{"compound": "Ba5Ta4O15", "space_group": "P-3m1", "method": "r2SCAN meta-GGA", "remark": "of the electrons alone, at long wavelengths", "refractive index": 2.10, "birefringence": 0.111}
{"compound": "RbClO3 (rubidium chlorate)", "space_group": "R3m", "method": "MS2", "volume [Å³ per atom]": 18, "observed": "volume = 17.51 Å³/atom (diffraction)"}
{"compound": "MnP-type nickel monosilicide", "space_group": "Pnma", "method": "AM05", "formation energy [eV per atom]": -0.6, "observed": "formation enthalpy = -85.3 kJ/mol (298 K)"}
{"compound": "caesium silver antimony chloride double perovskite", "method": "DFT (PBE)", "formation energy [eV per atom]": -1.3}
{"compound": "hcp elemental gadolinium", "method": "BLYP", "lattice constant a [Å]": 3.676, "lattice constant c [Å]": 5.844, "observed": "a = 3.64, c = 5.78 Å (hexagonal)"}
{"compound": "strontium acetylide-I", "method": "DFT (PBEsol)", "formation energy [eV per atom]": 0.1, "observed": "formation enthalpy = -84.5 kJ/mol (tetragonal, 298 K)"}
{"compound": "barite (barium sulphate)", "method": "B3LYP", "formation energy [eV per atom]": -2.3, "observed": "formation enthalpy = -1473.2 kJ/mol (298 K)"}
{"compound": "B2 LuPd", "method": "BEEF-vdW", "volume [Å³ per atom]": 21, "observed": "volume = 20.04 Å³/atom (diffraction)"}